First-principles data

We ran r²SCAN on intermetallic Ca3Ga5 [Cmcm] and found that its dν/dP of the highest-wavenumber mode is 6.0 cm-1/GPa, its γi of the highest-frequency mode is 1.46, its min. Grüneisen γ (modes ≥ 50 cm-1) is 0.7 and its bulk modulus is 53 GPa.
We ran r²SCAN on Hf3GeN2 [P63/mmc] and found that its dν/dP of the highest-wavenumber mode is 3.8 cm-1/GPa, its γi of the highest-frequency mode is 1.49, its min. Grüneisen γ (modes ≥ 50 cm-1) is 1.49 and its bulk modulus is 206 GPa.
When Ba3Bi2TeO9 [P-3c1] is calculated with r²SCAN, the dν/dP of the highest-wavenumber mode is 6.4 cm-1/GPa, the γi of the highest-frequency mode is 0.99, the min. Grüneisen γ (modes ≥ 50 cm-1) is 0.31 and the bulk modulus is 103 GPa.
We ran r²SCAN on NiAs-type CrSe [P63/mmc] and found that its dν/dP of the highest-wavenumber mode is 4.0 cm-1/GPa, its γi of the highest-frequency mode is 1.36, its min. Grüneisen γ (modes ≥ 50 cm-1) is 1.36 and its bulk modulus is 84 GPa.
When δ-TaN is calculated with r²SCAN, the dν/dP of the highest-wavenumber mode is 3.7 cm-1/GPa, the γi of the highest-frequency mode is 3.30, the min. Grüneisen γ (modes ≥ 50 cm-1) is 3.3 and the bulk modulus is 352 GPa. Experiment gives TaN (phase not stated) a bulk modulus of 288 GPa.
When Mg2Si2As3P [C2] is calculated with r²SCAN, the dν/dP of the highest-wavenumber mode is 9.2 cm-1/GPa, the γi of the highest-frequency mode is 1.39, the min. Grüneisen γ (modes ≥ 50 cm-1) is -1.3 and the bulk modulus is 68 GPa.
When full-Heusler Ru2VGa is calculated with r²SCAN, the dν/dP of the highest-wavenumber mode is 1.8 cm-1/GPa, the γi of the highest-frequency mode is 1.81, the min. Grüneisen γ (modes ≥ 50 cm-1) is 1.81 and the bulk modulus is 260 GPa.
We ran r²SCAN on Rh2As [Fm-3m] and found that its dν/dP of the highest-wavenumber mode is 2.6 cm-1/GPa, its γi of the highest-frequency mode is 2.28, its min. Grüneisen γ (modes ≥ 50 cm-1) is 2.15 and its bulk modulus is 210 GPa.
When Sr6YAl(BO3)6 [R-3] is calculated with r²SCAN, the dν/dP of the highest-wavenumber mode is 6.5 cm-1/GPa, the γi of the highest-frequency mode is 0.44, the min. Grüneisen γ (modes ≥ 50 cm-1) is -0.07 and the bulk modulus is 91 GPa.
When Na2CN2 [C2/m] is calculated with r²SCAN, the dν/dP of the highest-wavenumber mode is 7.7 cm-1/GPa, the γi of the highest-frequency mode is 0.17, the min. Grüneisen γ (modes ≥ 50 cm-1) is 0.01 and the bulk modulus is 45 GPa.
When Sr9Cu2Zn4O14 [C2/m] is calculated with r²SCAN, the dν/dP of the highest-wavenumber mode is 4.3 cm-1/GPa, the γi of the highest-frequency mode is 0.61, the min. Grüneisen γ (modes ≥ 50 cm-1) is -0.4 and the bulk modulus is 92 GPa.
When Zr3ZnN [Cmcm] is calculated with r²SCAN, the dν/dP of the highest-wavenumber mode is 4.7 cm-1/GPa, the γi of the highest-frequency mode is 1.27, the min. Grüneisen γ (modes ≥ 50 cm-1) is 0.7 and the bulk modulus is 140 GPa.
When TiGeSi [Cmcm] is calculated with r²SCAN, the dν/dP of the highest-wavenumber mode is 3.9 cm-1/GPa, the γi of the highest-frequency mode is 1.37, the min. Grüneisen γ (modes ≥ 50 cm-1) is 1.08 and the bulk modulus is 119 GPa.
We ran r²SCAN on Y3Mg7Ru [P63/mmc] and found that its dν/dP of the highest-wavenumber mode is 10.2 cm-1/GPa, its γi of the highest-frequency mode is 1.37, its min. Grüneisen γ (modes ≥ 50 cm-1) is 0.3 and its bulk modulus is 44 GPa.
We ran r²SCAN on Mg2C3 (magnesium carbide) [C2/m] and found that its dν/dP of the highest-wavenumber mode is 6.8 cm-1/GPa, its γi of the highest-frequency mode is 0.44, its min. Grüneisen γ (modes ≥ 50 cm-1) is 0.17 and its bulk modulus is 113 GPa. Measurements on it find a bulk modulus of 103 GPa (β, monoclinic).
We ran r²SCAN on Cs2H6TeO6Cl2 [P21/c] and found that its dν/dP of the highest-wavenumber mode is -19.4 cm-1/GPa, its γi of the highest-frequency mode is -0.10, its min. Grüneisen γ (modes ≥ 50 cm-1) is -0.15 and its bulk modulus is 19 GPa.
We ran r²SCAN on EuPtGe3 (europium platinum germanide) [I4mm] and found that its dν/dP of the highest-wavenumber mode is 4.5 cm-1/GPa, its γi of the highest-frequency mode is 1.81, its min. Grüneisen γ (modes ≥ 50 cm-1) is 0.9 and its bulk modulus is 95 GPa.
We ran r²SCAN on Bi12SnO20 (bismuth tin oxide) [I23] and found that its dν/dP of the highest-wavenumber mode is 5.7 cm-1/GPa, its γi of the highest-frequency mode is 0.53, its min. Grüneisen γ (modes ≥ 50 cm-1) is -0.4 and its bulk modulus is 60 GPa.
When CuCrS2 (copper chromium sulfide) [R3m] is calculated with r²SCAN, the dν/dP of the highest-wavenumber mode is 5.6 cm-1/GPa, the γi of the highest-frequency mode is 1.36, the min. Grüneisen γ (modes ≥ 50 cm-1) is 1.24 and the bulk modulus is 99 GPa.
When CoTe2 [P-3m1] is calculated with r²SCAN+rVV10, the dν/dP of the highest-wavenumber mode is 4.9 cm-1/GPa, the γi of the highest-frequency mode is 1.02, the min. Grüneisen γ (modes ≥ 50 cm-1) is 0.6 and the bulk modulus is 47 GPa.
We ran r²SCAN on ordered CuIn0.5Ga0.5O2 [P-3m1] and found that its dν/dP of the highest-wavenumber mode is 6.2 cm-1/GPa, its γi of the highest-frequency mode is 1.19, its min. Grüneisen γ (modes ≥ 50 cm-1) is -0.2 and its bulk modulus is 143 GPa.
We ran r²SCAN on Ni2MnGa [I4/mmm] and found that its dν/dP of the highest-wavenumber mode is 3.3 cm-1/GPa, its γi of the highest-frequency mode is 2.01, its min. Grüneisen γ (modes ≥ 50 cm-1) is 1.75 and its bulk modulus is 165 GPa. In the lab, Ni2MnGa (Fm-3m) shows a bulk modulus of 133 GPa.
When Ca9O2F14 [P-3] is calculated with r²SCAN, the dν/dP of the highest-wavenumber mode is 6.6 cm-1/GPa, the γi of the highest-frequency mode is 1.01, the min. Grüneisen γ (modes ≥ 50 cm-1) is 0.2 and the bulk modulus is 81 GPa.
When intermetallic HfCoGa [P-62m] is calculated with r²SCAN, the dν/dP of the highest-wavenumber mode is 3.0 cm-1/GPa, the γi of the highest-frequency mode is 1.89, the min. Grüneisen γ (modes ≥ 50 cm-1) is 1.3 and the bulk modulus is 154 GPa.
When NiInCr4Se8 (nickel indium chromium selenide) [F-43m] is calculated with r²SCAN, the dν/dP of the highest-wavenumber mode is 5.1 cm-1/GPa, the γi of the highest-frequency mode is 1.30, the min. Grüneisen γ (modes ≥ 50 cm-1) is -0.1 and the bulk modulus is 73 GPa.
We ran r²SCAN on Mg2CdO3 [Cc] and found that its dν/dP of the highest-wavenumber mode is 8.1 cm-1/GPa, its γi of the highest-frequency mode is 1.70, its min. Grüneisen γ (modes ≥ 50 cm-1) is -1.3 and its bulk modulus is 118 GPa.
When rhombohedral Sb2Se3 is calculated with r²SCAN+rVV10, the dν/dP of the highest-wavenumber mode is 2.8 cm-1/GPa, the γi of the highest-frequency mode is 0.42, the min. Grüneisen γ (modes ≥ 50 cm-1) is -0.06 and the bulk modulus is 32 GPa. In the lab, Sb2Se3 (Pnma) shows a bulk modulus of 32.7 GPa (powder, pressure-volume equation of state).
When CrB-type HfAl is calculated with r²SCAN, the dν/dP of the highest-wavenumber mode is 4.7 cm-1/GPa, the γi of the highest-frequency mode is 1.44, the min. Grüneisen γ (modes ≥ 50 cm-1) is 1.04 and the bulk modulus is 124 GPa.
When Ba5P9 [Fdd2] is calculated with r²SCAN+rVV10, the dν/dP of the highest-wavenumber mode is 8.3 cm-1/GPa, the γi of the highest-frequency mode is 0.75, the min. Grüneisen γ (modes ≥ 50 cm-1) is 0.29 and the bulk modulus is 43 GPa.
When LaGe (lanthanum germanide) [Cmcm] is calculated with r²SCAN, the dν/dP of the highest-wavenumber mode is 4.8 cm-1/GPa, the γi of the highest-frequency mode is 1.71, the min. Grüneisen γ (modes ≥ 50 cm-1) is 0.9 and the bulk modulus is 64 GPa.
We ran r²SCAN on NdAg2Ge2 (neodymium silver germanide) [I4/mmm] and found that its dν/dP of the highest-wavenumber mode is 5.1 cm-1/GPa, its γi of the highest-frequency mode is 1.73, its min. Grüneisen γ (modes ≥ 50 cm-1) is 1.73 and its bulk modulus is 91 GPa.
We ran r²SCAN+U on BaMoO3 (barium molybdenum oxide) [P4/mmm] and found that its dν/dP of the highest-wavenumber mode is 8.1 cm-1/GPa, its γi of the highest-frequency mode is 2.52, its min. Grüneisen γ (modes ≥ 50 cm-1) is 0.95 and its bulk modulus is 175 GPa.